DFT results

A 2D sheet of Ga6Te3Se2S (biaxial in-plane strain ε = +2%) was studied in HSE06@PBE (remark: doubtful), where its electron affinity χ equals 4.1 eV.
Within DFT-PBEsol, Mn2CuNiIn8 (space group P422) is found to have a net magnetic moment μ of 0.0 μB per atom.
Within PBE+D3(BJ), PbSiO3 (space group Pm-3m) is found to have a one-third of the trace of the high-frequency dielectric tensor of 5.864, a long-wavelength refractive index n∞ averaged over polarisation directions of 2.422 and an optical anisotropy Δn (ne − no) of 0.000. In the lab, PbSiO3 (alamosite, P2/c) shows a size of the birefringence of 0.021 (single crystal, at 589 nm). In the lab, PbSiO3 (monoclinic) shows a refractive index of 1.961 (at 589 nm, anisotropic crystal).
A 2D sheet of Sb2Te3 was studied in DFT-HSE06, where its electron affinity χ equals 4.1 eV.
SrTiO3 (space group P63/mmc) was studied in SCAN, where its calculated smallest direct gap equals 2.157 eV. Experiment gives SrTiO3 (Pm-3m) a smallest direct gap of 3.74 eV (photoelectrolysis quantum efficiency).
Within DFT-PBEsol, HgMgSeTe (space group R3m) is found to have a softest optical mode frequency at q = 0 (negative if unstable) of 29.70 cm^-1.
LaFe2SbO6 (space group R32) was studied in SevenNet-0 (machine-learned potential) (remark: not the ground state), where its cell volume per atom equals 12 Å³/atom.
Within DFT-PBEsol, Zn3CdMg2O6 (space group P3m1) ((11-20)-plane biaxial strain: +2.4%) is found to have an average electron effective mass of 0.22 m_e.
Within PET-OMat-S (machine-learned potential), TaPb2CGe2 (space group P3m1) (remark: without LO-TO splitting) is found to have a highest Γ-point phonon frequency of 741 cm^-1.
Within WC, Hf3MoNb2N6 (space group P-3m1) is found to have a mean density of states in a window of roughly ±0.4 eV centred on EF of 0.385 states/eV per atom.
Within optB88-vdW, Ta2W3Nb (space group Cmm2) is found to have a mean density of states in a window of roughly ±0.2 eV centred on EF of 0.754 states/eV per atom.
Hf4Zr3C3N4 (space group I4mm) (+1% uniaxial strain along [100]) was studied in DFT-PBE, where its mean density of states in a window of roughly ±0.4 eV centred on EF equals 0.239 states/eV per atom, its strain energy per atom equals 1.480 meV atom⁻¹ and its axial stress under uniaxial loading (tensile positive) equals 4.084 GPa.
TiZrSi2 (space group Pmn21) (under uniaxial strain of -4.5% in the [010] direction, other dimensions fixed) was studied in DFT-r2SCAN, where its strain energy per atom equals 27.02 meV atom⁻¹ and its axial stress under uniaxial loading (tensile positive) equals -12.03 GPa.
BAlAsSb (space group P3m1) (pressure: 4 GPa) was studied in RPBE, where its mean density of states in a window of roughly ±0.4 eV centred on EF equals 0.067 states/eV per atom.
Within MACE-MPA-0 (machine-learned potential), simple cubic Si (pressure: 2.5 GPa) is found to have a cell volume per atom of 16 Å³/atom. Experimentally, Si (Fd-3m) at ambient pressure has a volume of 20.02 Å³/atom (298 K, diffraction).
wurtzite CdO (space group P63mc) was studied in SevenNet-0 (machine-learned potential), where its Voigt–Reuss–Hill shear modulus equals 18.34 GPa, its E_VRH equals 51.43 GPa, its second-order elastic constant C11 equals 116.0 GPa, its second-order elastic constant C12 equals 80.38 GPa, its second-order elastic constant C13 equals 71.76 GPa and its second-order elastic constant C33 equals 109.0 GPa.
ZnCs2Br4 (space group Pnma) was studied in HSE06@PBE, where its calculated Eg equals 5.1 eV.
Al2GaAsSb2 (space group P3m1) ((11-20)-plane biaxial strain: +1%) was studied in DFT-PBE, where its out-of-plane strain normal to (11-20) equals -0.551 %.
Within DFT-PBE, AlAg2Co (space group P3m1) (pressure: 15 GPa) is found to have a mean density of states in a window of roughly ±0.2 eV centred on EF of 0.571 states/eV per atom, a mean magnitude of the group velocity on the Fermi surface of 4.393 10⁵ m/s, a near-EF spin polarization of -22.47 % and a largest atomic spin magnetic moment of 0.831 Bohr magnetons.
ZnGaInO4 (space group R3m) ((0001)-plane biaxial strain: +1.2%) was studied in DFT-PBEsol, where its cell parameter a equals 3.357 Å, its unit-cell edge length c equals 25.50 Å, its crystallographic density Dx equals 6.283 g/cm3, its average distance from each atom to its closest neighbor equals 1.990 Å, its d_min(O–first shell) equals 1.939 Å and its longest O bond length in the first coordination shell equals 2.208 Å. Experiment gives ZnGaInO4 (amorphous) a density of 5.9 g/cm³ (film, X-ray reflectivity).
Within PBE+D3(BJ), Zr2S3Te (space group P3m1) (at the lattice parameters of W2S3Te) is found to have a mean density of states in a window of roughly ±0.2 eV centred on EF of 0.679 states/eV per atom.
Within DFT-PBE, ZrAgZnC2 (space group I-4m2) (-2.4% biaxial strain in the (001) plane) is found to have a mean density of states in a window of roughly ±0.2 eV centred on EF of 0.443 states/eV per atom, a strain energy per atom of 13.72 meV atom⁻¹ and an avg. in-plane stress (+ = tension) of -4.933 GPa.
ZrCo2CaO6 (space group P4/mmm) was studied in DFT-PBEsol, where its cell volume per atom equals 10 Å³/atom.
A sheet of MgZnAsCl (+0.5% biaxial strain in its plane) was studied in PBEsol+D3(BJ) (remark: doubtful), where its ionisation energy equals 5.1 eV.
Within DFT-r2SCAN, β-quartz GeO2 is found to have a calculated smallest direct gap of 3.990 eV. When GeO2 (rutile, P42/mnm) is measured, the band gap is 4.6 eV (single crystal, spectroscopic ellipsometry).
ZrHfN2 (space group C2/m) was studied in PW91, where its mean density of states in a window of roughly ±0.2 eV centred on EF equals 0.317 states/eV per atom.
Within DFT-r2SCAN, GaIn3N4 (space group Pm) (under +2.4% shear between [010] and [100]) is found to have a softest optical mode frequency at q = 0 (negative if unstable) of 86.37 cm^-1.
NbTaN2 (space group Fdd2) was studied in DFT-PBE (remark: doubtful: it includes the strain energy of another functional's geometry), where its formation energy equals -1.3 eV atom⁻¹.
AlSb (space group F-43m) (+1.2% biaxial strain in the (111) plane) was studied in DFT-PBEsol, where its calculated smallest direct gap equals 1.210 eV. Experiment gives unstrained AlSb (F-43m) a smallest direct gap of 2.22 eV (300 K, optical).
Within DFT-PBEsol, Pt4GeSi3 (space group Pmn21) ((010)-plane biaxial strain: +3.6%) is found to have a longest Ge bond length in the first coordination shell of 2.994 Å and an out-of-plane strain normal to (010) of -3.479 %.
Within MACE-MPA-0 (machine-learned potential), AlOsBa2S6 (space group Fm-3m) is found to have a formation energy of -1.0 eV atom⁻¹.
anti-Ruddlesden–Popper Ca4As2O (space group I4/mmm) was studied in MACE-MPA-0 (machine-learned potential) (remark: without LO-TO splitting), where its highest Γ-point phonon frequency equals 399 cm^-1.